Compound  Space group  System  Theory  Cell volume per atom [Å³ per atom]  measured
Ag2Cu3NiSn2  R3m  external pressure of 4.5 GPa  MACE-MPA-0 (machine-learned potential)  15.3  -
Ag6BiGa  Pmm2  (001) plane strained biaxially by -2.25%  GGA-PBEsol  18.4  -
Y2CrN2O2  P-6m2  at 3 GPa  GGA-PBEsol  12.3  -
HgPb3S5Sn  I4mm  external pressure of 2 GPa  PET-OMat-S (machine-learned potential)  24.9  -
α-Ti  -  external pressure of 2 GPa  MEAM (force field)  17.3  Ti (P63/mmc) at ambient pressure: volume = 17.66 Å³/atom (diffraction)
BiClCuSb  P3m1  external pressure of 2 GPa  DFT-LDA  26.9  -
AlAs3InY  I4mm  -  GGA-PBE  22.9  -
ordered TiCl1.5I1.5  Amm2  -  rev-vdW-DF2  30.0  -